Calculated properties

Q: What does r2SCAN meta-GGA give for fluorite-type scandium dihydride [Fm-3m]?
A: The length of lattice vector a is 4.771 Å, the density is 2.873 g/cm^3, the mean nearest-neighbour distance is 2.066 Å and the smallest interatomic separation is 2.066 Å.
Experimentally, it has a = 4.784 Å (fluorite, 298 K) and a density of 2.851 g/cm³ (CaF2 type, 298 K).

Task: estimate the GGA-PBE result for MnP-type platinum silicide.
Answer: length of lattice vector a 5.655 Å, cell length b 3.628 Å, length of lattice vector c 5.992 Å, density 12.06 g/cm^3, mean nearest-neighbour distance 2.438 Å and smallest interatomic separation 2.438 Å
Experimentally, PtSi (Pnma) has a = 5.61, b = 3.6, c = 5.95 Å (powder, X-ray diffraction, on the paper's own axes) and a density of 12.4 g/cm³ (MnP type).

Task: estimate the GGA-PBE result for a zinc dopant on a copper site in CuAu7 [Fm-3m] (site fraction 1/4).
Answer: length of lattice vector a 8.223 Å, mean dopant-site bond length (CN = 12) 2.920 Å and ΔV/V (per-atom volumes) 0.331 %

Task: estimate the GGA-PBEsol result for Hg2SeTe [R3m].
Answer: length of lattice vector a 4.478 Å, length of lattice vector c 21.92 Å, density 7.952 g/cm^3, mean nearest-neighbour distance 2.700 Å and smallest interatomic separation 2.654 Å